Computed values

r²SCAN gives substitutional Sb on the Nb site in NiAs-type NbS (P63/mmc) (1 out of 24) a lattice parameter a of 3.316 Å, a lattice parameter c of 6.676 Å, an average bond length at the dopant site (6 nearest neighbors) of 2.660 Å and a per-atom volume change ΔV/V0 of 1.834 %. r²SCAN gives the Hf-W-Ga compound Hf2WGa2 (P4/mbm) a lattice parameter a of 6.893 Å, a lattice parameter c of 3.658 Å, a density ρ of 13.00 g/cm3, an average nearest-neighbor distance of 2.584 Å and a minimum interatomic distance of 2.461 Å. r²SCAN predicts that C substituting for N (next to 2 Sc and 4 Y) in Y3Sc2InN6 (P2/m) (1 in 12) has a lattice parameter a of 4.769 Å, a lattice parameter b of 4.736 Å, a lattice parameter c of 7.552 Å and a per-atom volume change ΔV/V0 of 0.995 %. rVV10 gives substitutional Ir on the Nb site (site 1 of 3) in niobium selenide (NbSe2) (P-6m2) (1 out of 12) a lattice parameter a of 3.496 Å, a lattice parameter c of 25.46 Å, an average bond length at the dopant site (6 nearest neighbors) of 2.602 Å and a per-atom volume change ΔV/V0 of -0.773 %. r²SCAN predicts that calcium copper antimonide (CaCuSb) (P63/mmc) has a lattice parameter a of 4.437 Å, a lattice parameter c of 8.251 Å, a density ρ of 5.320 g/cm3, an average nearest-neighbor distance of 2.804 Å and a minimum interatomic distance of 2.562 Å. Experimentally, CaCuSb (P63/mmc) has a = 4.451, c = 8.146 Å (diffraction). PBEsol predicts that Ge3SSeTe (Cm) has a lattice parameter a of 7.060 Å, a lattice parameter b of 3.958 Å and a lattice parameter c of 9.616 Å. r²SCAN gives Sb substituting for Se (site 1 of 2) in a sheet of Zr3S2Se4 (1 in 12) a lattice parameter a of 3.762 Å, a lattice parameter b of 19.57 Å, a vertical height h between the lowest and highest atoms of 3.537 Å, an average bond length at the dopant site (3 nearest neighbors) of 2.957 Å and a relative variation of the area per atom of -0.537 %. r2SCAN+D3(BJ) predicts that substitutional Sb on the Pt site (next to 3 Pt and 3 Te) in platinum telluride (Pt2Te3) (R-3m) (1 out of 16) has a lattice parameter a of 4.027 Å, a lattice parameter c of 51.42 Å, an average bond length at the dopant site (6 nearest neighbors) of 2.814 Å and a per-atom volume change ΔV/V0 of 0.977 %. r²SCAN predicts that substitutional Ni on the Ge site in scheelite-type ZrGeO4 (1 out of 4) has a lattice parameter a of 4.885 Å, a lattice parameter c of 10.60 Å, an average bond length at the dopant site (4 nearest neighbors) of 1.823 Å and a per-atom volume change ΔV/V0 of 0.564 %. r²SCAN predicts that MnSb2O6 (P-31m) has a lattice parameter a of 5.216 Å and a lattice parameter c of 4.639 Å. Experiment gives MnSb2O6 (P-31m) a = 5.207, c = 4.663 Å (298 K, diffraction). r²SCAN gives substitutional Cu on the Hg site in magnesium cadmium mercury telluride (MgCdHgTe3) (Cm) (1 out of 6) a lattice parameter a of 15.22 Å, a lattice parameter b of 4.586 Å, a lattice parameter c of 6.494 Å, an average bond length at the dopant site (4 nearest neighbors) of 2.604 Å and a per-atom volume change ΔV/V0 of -1.906 %. PBEsol gives the La-Ir-Pd-Ga compound LaIrPdGa2 (P4/nmm) a lattice parameter a of 4.263 Å and a lattice parameter c of 10.36 Å. r²SCAN gives zirconium telluride (Zr2Te) (C2/m) a lattice parameter a of 15.45 Å, a lattice parameter b of 3.847 Å and a lattice parameter c of 10.18 Å. r²SCAN predicts that substitutional Pb on the Mg site in Mg-Ti-Sn compound MgTi2Sn (P4/mmm) (Pb doping level: 25%) has a lattice parameter a of 4.218 Å, a lattice parameter c of 4.260 Å, an average bond length at the dopant site (12 nearest neighbors) of 3.021 Å and a per-atom volume change ΔV/V0 of 1.659 %. r²SCAN predicts that substitutional Zn on the Li site in potassium lithium antimonide (K2LiSb) (Cmcm) (1 out of 8) has a lattice parameter a of 10.56 Å, a lattice parameter b of 8.623 Å, a lattice parameter c of 6.264 Å, an average bond length at the dopant site (2 nearest neighbors) of 2.583 Å and a per-atom volume change ΔV/V0 of 0.019 %. r²SCAN gives substitutional Sr on the Ba site (7-fold site) in Ba-Sn-Bi compound Ba2SnBi2 (Cc) (1 out of 12) a lattice parameter a of 4.721 Å, a lattice parameter b of 22.69 Å, a lattice parameter c of 7.539 Å, an average bond length at the dopant site (7 nearest neighbors) of 3.582 Å and a per-atom volume change ΔV/V0 of -0.731 %. r²SCAN predicts that substitutional Sb on the S site in B3 BeS (1 out of 27) has a lattice parameter a of 4.899 Å, an average bond length at the dopant site (4 nearest neighbors) of 2.345 Å and a per-atom volume change ΔV/V0 of 1.885 %. r²SCAN predicts that Nb3Sb2Te5 (I-43m) has a lattice parameter a of 9.894 Å. HSE06 gives RbLiCdTe2 (I-4m2) a lattice parameter a of 4.607 Å, a lattice parameter c of 15.50 Å, a density ρ of 4.645 g/cm3, an average nearest-neighbor distance of 3.070 Å and an average distance d_avg from Rb to the 8 nearest atoms of 3.923 Å. r²SCAN predicts that lanthanum yttrium aluminum carbide (LaY2AlC) (P4/mmm) has a lattice parameter a of 4.934 Å and a lattice parameter c of 5.169 Å. r²SCAN gives CaMg8Rh4 (C2/m) a lattice parameter a of 10.79 Å, a lattice parameter b of 9.115 Å and a lattice parameter c of 5.774 Å. r²SCAN predicts that substitutional Au on the In site (4-fold site) in indium sulfide (In3S4) (I41/amd) (1 out of 12) has a lattice parameter a of 7.756 Å, a lattice parameter c of 10.95 Å, an average bond length at the dopant site (4 nearest neighbors) of 2.519 Å and a per-atom volume change ΔV/V0 of -2.345 %. r²SCAN predicts that WRu5 (P-62m) has a lattice parameter a of 4.730 Å, a lattice parameter c of 4.296 Å, a density ρ of 13.75 g/cm3, an average nearest-neighbor distance of 2.660 Å and a minimum interatomic distance of 2.656 Å. r²SCAN predicts that substitutional Na on the Ba site in SrBa2TeO6 (R-3) (1 out of 8) has a lattice parameter a of 6.116 Å, a lattice parameter c of 14.69 Å and a per-atom volume change ΔV/V0 of -0.258 %. r²SCAN predicts that substitutional Re on the Pt site (10-fold site) in platinum germanide (Pt3Ge2) (Cmcm) (1 out of 18) has a lattice parameter a of 3.496 Å, a lattice parameter b of 12.17 Å, a lattice parameter c of 7.600 Å, an average bond length at the dopant site (10 nearest neighbors) of 2.730 Å and a per-atom volume change ΔV/V0 of -0.255 %. r²SCAN predicts that cesium palladium hydride (Cs3PdH5) (P4/mbm) has a lattice parameter a of 8.148 Å and a lattice parameter c of 6.313 Å. r²SCAN predicts that C substituting for S (site 2 of 2) in Y6As2PS3 (P-1) (1 in 9) has a lattice parameter a of 3.992 Å, a lattice parameter b of 7.961 Å, a lattice parameter c of 8.905 Å, an average bond length at the dopant site (6 nearest neighbors) of 2.597 Å and a per-atom volume change ΔV/V0 of -1.085 %. r2SCAN+D3(BJ) predicts that P substituting for S (site 4 of 5) in ZrMo3S5Te3 (P3m1) (1 in 20) has a lattice parameter a of 3.357 Å, a lattice parameter c of 26.11 Å, an average bond length at the dopant site (3 nearest neighbors) of 2.481 Å and a per-atom volume change ΔV/V0 of 0.298 %. r²SCAN predicts that substitutional Zn on the Si site in PdRuGeSi (Pmn21) (1 out of 8) has a lattice parameter a of 3.161 Å, a lattice parameter b of 5.718 Å, a lattice parameter c of 6.501 Å, an average bond length at the dopant site (8 nearest neighbors) of 2.614 Å and a per-atom volume change ΔV/V0 of 0.470 %. r²SCAN predicts that H6Cu3ZnO6Cl2 (P-3m1) has a lattice parameter a of 6.266 Å and a lattice parameter c of 5.757 Å. r²SCAN predicts that substitutional Ga on the Cd site (site 2 of 3) in cadmium zinc sulfide (Cd3Zn2S5) (Cm) (1 out of 9) has a lattice parameter a of 6.901 Å, a lattice parameter b of 3.989 Å, a lattice parameter c of 16.77 Å, an average bond length at the dopant site (4 nearest neighbors) of 2.338 Å and a per-atom volume change ΔV/V0 of -0.482 %. r²SCAN gives La3Co2Ni4 (C2/m) a lattice parameter a of 10.76 Å, a lattice parameter b of 3.977 Å and a lattice parameter c of 8.025 Å.